Crystal, Symmetry, Case, Theory, Remark, Calculated energy band gap [eV], expt.
BaMgF₄, "Cmc2₁, no. 36", -, HSE06 hybrid DFT, -, 9.3, optical gap = 9.5 eV (absorption onset from transmission and excitation spectra)
AgScV₂Te₄, "P2₁/m, no. 11", -, HSE06 hybrid DFT, -, 1.5, -
ThGeO₄, "I4₁/amd, no. 141", -, HSE06 hybrid DFT, -, 5.8, -
Ge2As2Te5, P-3m1, -, HSE06 hybrid DFT, -, 0.4, -
BaC₆Te, "R3c, no. 161", -, TASK, -, 3.1, -
LiBa₃CeMgCd₄As₇, "R3m, no. 160", -, DD-r2SCANH with spin-orbit coupling, -, 0.8, -
CaScB3O7, P21, -, DD-r2SCANH, -, 8.1, -
LiVRuGe, "F4̄3m, no. 216", -, HSE06 hybrid DFT, -, 0.9, -
BaEr₂PtO₅, "Pnma, no. 62", -, r2SCAN meta-GGA, 4f levels left out, 2.8, -
ZnCN₂, "R3̄m, no. 166", -, DD-r2SCANH with spin-orbit coupling, -, 4.2, ZnCN2 (I-42d): band gap = 4.32 eV (indirect gap)
Sn₉W₄Se₄S₁₉, "P3, no. 143", start: HSE06, GW (G0W0 from HSE06), -, 1.0, -
Tl₂MgNiAl₄F₁₈, "P1̄, no. 2", -, HSE06 hybrid DFT, -, 5.3, -
LiCaCuSiS4, P21/c, -, r2SCAN meta-GGA, -, 2.7, -
ordered Cd₀.₅Zn₀.₅P₂, "P4₁, no. 76", -, HSEsol, -, 2.1, -
CaZnSi7P2, R3m, -, HSE06 hybrid DFT, -, 0.0, -
ZnSe, "P4₂/mnm, no. 136", -, HSE06 hybrid DFT, -, 2.6, ZnSe (F-43m): band gap = 2.6 eV (300 K)
AuHgCd, "P3m1, no. 156", -, r2SCAN+rVV10, -, 0.0, -
Fe₈OsAl₆Si₉, "P1̄, no. 2", -, HSE06 hybrid DFT, -, 0.9, -
Li₂CuVO₄, "Pmn2₁, no. 31", -, HSE06 hybrid DFT, -, 3.0, -
GaSbS, "Pbam, no. 55", -, r2SCAN+rVV10, -, 1.4, -
AgCuAl₂Te₄, "I4̄, no. 82", -, DD-RSH-CAM with spin-orbit coupling, -, 2.3, -
Pt₂IrTeSe₅, "Pnma, no. 62", -, r2SCAN meta-GGA, -, 0.4, -
BN, "P6₃mc, no. 186", -, GW (G0W0 from r2SCAN), -, 4.8, "BN (hexagonal (h-BN), P63/mmc): band gap = 5.8 eV (reflection)"
Ti₃Co₂Cu₂Sb₄, "R3̄m, no. 166", -, HSE06 hybrid DFT, -, 0.0, -
AgAuInGaTe4, I-4, -, HSE06+D3, -, 0.8, -
KAl₂GeAs, "P2₁/c, no. 14", -, HSE06 hybrid DFT, -, 1.0, -
Tl₃AsSe₃, "R3m, no. 160", -, HSE06 hybrid DFT, -, 1.0, band gap = 1.3 eV
NaSrCdAlS₄, "Pc, no. 7", -, DD-r2SCANH with spin-orbit coupling, -, 4.6, -
ordered Sn₀.₅Ge₀.₅Te, "R3̄m, no. 166", -, HSE06 hybrid DFT, -, 0.0, -
NaGa₃N₃H, "P3m1, no. 156", -, HSE06 hybrid DFT, -, 2.4, -
Mg2SnGeN4, Pmn21, -, r2SCAN meta-GGA, -, 1.9, -
CaIn₂N₂, "R3̄m, no. 166", -, r2SCAN meta-GGA, -, 0.8, -